First-principles data

Crystal & Symmetry & System & experiment & Functional & Result \\
\hline
wurtzite CdO & P6$_{3}$mc & - & CdO (Fm-3m): smallest direct gap 2.28 eV (100 K, thermoreflectance) & r2SCAN+D4 & computed minimum direct energy gap 0.148 eV \\
Ge$_{3}$N$_{8}$Si$_{3}$ & P$\bar{6}$ & - & - & MACE-MPA-0 (machine-learned potential) & average volume per atom 11.6 Å^3/atom \\
Cd6SSe2Te3 & C2 & - & - & PBE & ΔH$_{f}$ -0.36 eV/atom \\
AgBr$_{8}$In$_{2}$Rb & P$\bar{1}$ & at 1 GPa & - & GLLB-SC & computed bandgap energy 2.22 eV \\
Ba2ZrTiO6 & P4mm & - & - & LDA & length of lattice vector a 5.683 Å; cell length c 4.123 Å; mass density 6.356 g cm⁻³; nearest-neighbor distance averaged over all atoms 2.114 Å; shortest bond length from Ti to its first coordination sphere 1.803 Å; d$_{max}$ from Ti to its first coordination shell 1.952 Å \\
KMn$_{2}$O$_{3}$Rb & R$\bar{3}$m & at 3 GPa & - & r2SCAN & density of states N(E) averaged over approximately E$_{F}$ ± 0.2 eV 0.348 states/eV per atom; spin polarization P close to the Fermi level 66.04 %; highest spin moment of any atom 3.489 μB \\
EuPt$_{3}$ & Fm$\bar{3}$m & - & - & PET-OMat-S (machine-learned potential) & ΔH$_{f}$ -0.36 eV/atom \\
LaN$_{3}$O$_{9}$ & C222$_{1}$ & - & - & PBEsol & average volume per atom 16.3 Å^3/atom \\
InRb$_{2}$ScSe$_{4}$ & I$\bar{4}$2m & - & - & PBEsol & m$_{e}$* 0.53 m0 \\
F$_{6}$LiSb & R$\bar{3}$ & - & - & PBE+D3 & m$_{e}$* 1.06 m0 \\
Na4AsF & R-3m & - & - & PBEsol & length of lattice vector a 5.000 Å; cell length c 16.86 Å; mass density 2.538 g cm⁻³; nearest-neighbor distance averaged over all atoms 2.524 Å \\
Cu1 H1 O6 P2 & R32 & - & - & MACE-MPA-0 (machine-learned potential) & ΔH$_{f}$ -1.02 eV/atom \\